Simulation summary

At the r²SCAN level, ordered Cd₀.₇₅Zn₀.₂₅Se₀.₅Te₀.₅ (Cm) shows a hole effective mass m_h* harmonically averaged over directions of 0.223 m_0.
According to SCAN, Au₃AsSe₃ (R3c) has an enthalpy of formation of -0.09 eV atom⁻¹.
At the PBEsol level, Li4YTaO6 (C2) (+0.8% uniaxial strain along [100]) shows a strain energy of 0.120 meV per atom and a longitudinal stress in uniaxial tension (+) or compression (−) of 0.754 GPa.
At the PBEsol level, BaAlSiH (P3m1) (biaxial ε_∥ = -1.6%, (0001) plane) shows a lattice parameter along the a axis of 4.231 Å, a unit-cell parameter c of 5.141 Å, a ρ of 4.030 g/cm³, a nearest-neighbor distance averaged over all atoms of 2.123 Å, a minimum first-shell distance around H of 1.746 Å and a first-shell H bond distance (max.) of 1.746 Å. Experimentally, unstrained BaAlSiH (P3m1) has a = 4.309 Å (powder).
According to LDA, In₃P₂Sb (P3m1) has a lattice parameter along the a axis of 4.267 Å, a unit-cell parameter c of 10.51 Å, a ρ of 5.293 g/cm³ and a nearest-neighbor distance averaged over all atoms of 2.567 Å.
At the AM05 level, GeSiCSn (Pmm2) shows an average volume per atom of 18.0 Å3/atom.
At the PW91 level, ZrTi3O8 (C222) (+0.8% biaxial strain in the (010) plane) (remark: doubtful) shows a hole effective mass m_h* harmonically averaged over directions of 2.428 m_0.
At the r²SCAN level, TlAs (Pm3̄m) shows an average volume per atom of 24.4 Å3/atom.
At the GFN1-xTB (tight binding) level, TiO₂(B) (C2/m) (+1% [010] uniaxial strain) shows an average volume per atom of 10.6 Å3/atom. Experiment gives unstrained TiO2 (P42/mnm) a volume of 10.41 Å³/atom (diffraction).
According to PBEsol, β-SiC (under uniaxial strain of +2% in the [001] direction, other dimensions fixed) has a lowest optical phonon frequency at Γ (imaginary shown as negative) of 785.3 1/cm.
At the PET-OMAD-S (machine-learned potential) level, ordered Ga₀.₅Al₀.₅P₀.₅Sb₀.₅ (P3m1) shows an enthalpy of formation of -0.19 eV atom⁻¹.
According to LDA, Ti₄VCN₄ (R3m) (biaxial ε_∥ = +0.75%, (0001) plane) has an average volume per atom of 9.2 Å3/atom.
According to PBEsol, L12 Pt₃Sn (under 6 GPa) has an average volume per atom of 15.8 Å3/atom. Experimentally, Pt3Sn (Pm-3m) at ambient pressure has a volume of 16.00 Å³/atom (diffraction).
According to PBEsol, a sheet of Ga3P2N has a CBM effective mass of 0.14 m_0.
At the PET-MAD-S 1.6+D3(BJ) (machine-learned potential) level, tetradymite-type Sb2SeTe2 (R-3m) shows an average volume per atom of 31.1 Å3/atom. In the lab, Sb2SeTe2 (R-3m) shows a volume of 30.32 Å³/atom (302 K, diffraction).
According to r²SCAN, an atomically thin sheet of WSSe has an ionization potential of 5.55 eV.
At the PBE level, AgAlTe2 (P-3m1) (+3% biaxial strain in the (0001) plane) shows a lowest optical phonon frequency at Γ (imaginary shown as negative) of 38.87 1/cm.
At the r²SCAN level, BaScIr₆Si₄ (P6/mmm) (remark: doubtful: it includes the strain energy of another functional's geometry) shows an enthalpy of formation of -0.73 eV atom⁻¹.
According to PBE, TiMoCoAl₅ (P4/mmm) (+1.5% [100] uniaxial strain) has a unit-cell parameter c of 8.377 Å, a ρ of 4.757 g/cm³, a nearest-neighbor distance averaged over all atoms of 2.653 Å, a minimum first-shell distance around Mo of 2.653 Å, a first-shell Mo bond distance (max.) of 2.878 Å and a mean ε_trans of -0.599 %.
According to PBE, ordered In₀.₅Ga₀.₅P₀.₂₅Sb₀.₇₅ (R3m) (cell parameters taken from In₂Ga₂AsSb₃) has a density of states within about 0.2 eV of the Fermi energy of 0.092 states/eV per atom.
According to PBEsol, ZnB₂CSi (Pmn2₁) (under uniaxial strain of +2.4% in the [100] direction, other dimensions fixed) has a density of states within about 0.2 eV of the Fermi energy of 0.112 states/eV per atom, a strain energy of 5.610 meV per atom and a longitudinal stress in uniaxial tension (+) or compression (−) of 6.033 GPa.
According to SevenNet-l3i5 (machine-learned potential), Fe₂PBr (R3m) has an enthalpy of formation of -0.03 eV atom⁻¹.
At the PBEsol level, Ga₃Al₃N₃As₂P (P31m) (biaxial ε_∥ = -1.2%, (0001) plane) shows a lattice parameter along the a axis of 6.064 Å, a unit-cell parameter c of 5.960 Å, a ρ of 4.487 g/cm³, a nearest-neighbor distance averaged over all atoms of 2.044 Å, a minimum first-shell distance around As of 2.338 Å and a first-shell As bond distance (max.) of 2.426 Å.
At the PBE+D3(BJ) level, ordered W₀.₅Mo₀.₅S₂ (P3̄m1) (biaxial ε_∥ = -2%, (0001) plane) shows a strain along the (0001) plane normal of 0.679 %.
At the PBE level, PdPtGeSi (Pm) shows an enthalpy of formation of -0.53 eV atom⁻¹.
At the MACE-MPA-0 (machine-learned potential) level, CoPd2NiGe4 (Pm) (+1% biaxial strain in the (001) plane) shows a strain energy of 1.564 meV per atom and a mean in-plane stress (negative in compression) of 1.660 GPa.
According to r²SCAN, Mn₆GaSn (P6̄m2) has a calculated E_g of 0.00 eV.
At the PBEsol level, Zn₃SSeTe (P3m1) shows a CBM effective mass of 0.10 m_0.
At the PBE level, TaAs2 (C2/m) shows an average volume per atom of 18.3 Å3/atom.
According to PBEsol, LiCu2P2 (I4/mmm) has a lattice parameter along the a axis of 3.841 Å, a unit-cell parameter c of 9.441 Å, a ρ of 4.673 g/cm³ and a nearest-neighbor distance averaged over all atoms of 2.365 Å. When it is measured, a = 3.887, c = 9.55 Å (diffraction).
According to PBEsol, VO2 (P42/mnm) (on the lattice of SnO2) has a nearest-neighbor distance averaged over all atoms of 2.040 Å and an average nearest-neighbor distance at the 6-coordinate V site of 2.062 Å.
According to rev-vdW-DF2, In2B3N5 (Fmm2) (at 1 GPa) has a CBM effective mass of 0.51 m_0.